Simulation summary

CmSI in R-3m was studied in r2SCAN+rVV10, where its calculated least direct gap equals 2.66 eV.
Within r2SCAN+rVV10, C13H13N3O in No. 7 is found to have a calculated least direct gap of 3.13 eV.
KAcSeS in No. 160 was studied in DFT-HSE06, where its calculated least direct gap equals 3.68 eV, its calculated band gap with spin-orbit coupling equals 3.30 eV and its calculated least direct gap with spin-orbit coupling equals 3.53 eV.
K2S3 in No. 36 was studied in DFT-HSE06, where its calculated least direct gap equals 2.42 eV and its calculated band gap with spin-orbit coupling equals 2.35 eV.
Within DFT-HSE06, C13H13N3O2S in No. 2 is found to have a calculated least direct gap of 3.62 eV and a calculated band gap with spin-orbit coupling of 3.59 eV.
Within DFT-HSE06, Ba6Zn6HfS14 in I4/mcm is found to have a calculated least direct gap of 3.01 eV, a calculated band gap with spin-orbit coupling of 2.90 eV and a calculated least direct gap with spin-orbit coupling of 2.90 eV.
In experiments on AgAlS2 (I-42d), the band gap is 3.13 eV (single crystal, room-temperature gap). chalcopyrite AgAlS2 was studied in DFT-HSE06, where its calculated least direct gap equals 3.16 eV and its calculated band gap with spin-orbit coupling equals 3.14 eV.
Within DFT-HSE06, SrCa2S3 in Immm is found to have a calculated least direct gap of 3.98 eV and a calculated band gap with spin-orbit coupling of 3.39 eV.